Simulation summary

crystal	symmetry	case	theory	ΔH$_f$ [eV/atom]	experiment
LiInGeTe$_4$	Pc, No. 7	-	r²SCAN+rVV10	-0.43	-
KCu$_8$Se$_2$	Cmmm, No. 65	-	DFT-r2SCAN	-0.26	-
VO(OH)$_2$	Ima2, No. 46	-	r²SCAN+D4	-1.86	-
Sr$_2$(NO$_3$)(OH)$_3$	P-62m, No. 189	-	DFT-r2SCAN	-1.69	-
Li$_3$MgB$_4$	P-6m2, No. 187	-	DFT-r2SCAN	-0.17	-
Ti$_2$NbHgC	P4/mmm, No. 123	-	DFT-PBE	-0.38	-
cubic Laves phase SrPd$_2$	-	-	DFT-r2SCAN	-0.66	-
RhIr$_2$Sn$_3$	Amm2, No. 38	-	DFT-r2SCAN	-0.33	-
WBeB	P-6m2, No. 187	-	DFT-PBEsol	-0.31	-
Co$_3$SnGe$_2$	P6/mmm, No. 191	-	DFT-r2SCAN	-0.06	-
ZrNI	Ama2, No. 40	-	r²SCAN+rVV10	-1.66	-
ZrBeB	I41md	-	DFT-r2SCAN	-0.62	-
rock-salt LuTe	-	-	r²SCAN+rVV10	-1.26	-
NaIrPbH$_6$	P3m1, No. 156	-	DFT-r2SCAN	-0.17	-
In$_2$MoS$_2$	P-3m1, No. 164	-	r²SCAN+rVV10	-0.56	-
Mg$_5$Al$_4$Pb$_3$C$_4$	R-3m, No. 166	no spin	r²SCAN+rVV10	-0.13	-
Ti2TcH2	I4/mmm	-	DFT-PBEsol	-0.52	-
CsYHg4	P6/mmm	-	DFT-r2SCAN	-0.37	-
K$_2$MgF$_4$	Fd-3m, No. 227	-	DFT-r2SCAN	-3.24	-
ZrCrB$_4$	Cmmm, No. 65	-	DFT-PBE	-0.72	-
ZnAlAsSe	R3m, No. 160	-	DFT-HSE06	-0.74	-
TiPd$_3$Cd$_2$H	P4/mmm, No. 123	-	DFT-PBEsol	-0.47	-
Ni$_2$CuAl	Fm-3m, No. 225	-	DFT-r2SCAN	-0.36	Ni2CuAl (alloy, Pm-3m): formation enthalpy = -155.6 kJ/mol (high-temperature direct reaction calorimetry)
LiNbO3-type ZnTiO$_3$	R3c, No. 161	-	r²SCANh	-2.67	ZnTiO3 (R-3): formation enthalpy = -309.1 kcal/mol (298 K)
NaGeP	P6$_3$mc, No. 186	-	DFT-r2SCAN	-0.37	-
La$_3$Ac$_3$B$_2$N$_7$	Cm, No. 8	-	r²SCAN+rVV10	-1.50	-
Ca3V2O8	C2/m	-	DFT-r2SCAN	-3.08	Ca3V2O8 (R3c): formation enthalpy = -3782.5 kJ/mol (298 K)
AuGa$_4$	Ccce, No. 68	-	DFT-r2SCAN	-0.06	-
UIr$_2$B$_2$C	I4/mmm, No. 139	-	DFT-PBE	-0.44	-
Ni$_6$SnSe$_2$	I-4m2, No. 119	-	r²SCAN+rVV10	-0.18	-
rock-salt LiF	-	-	r²SCAN+rVV10	-3.20	formation enthalpy = -147.45 kcal/mol (single crystal, 298.15 K)
TaHSe$_2$	R3m, No. 160	-	optB86b-vdW	-0.76	-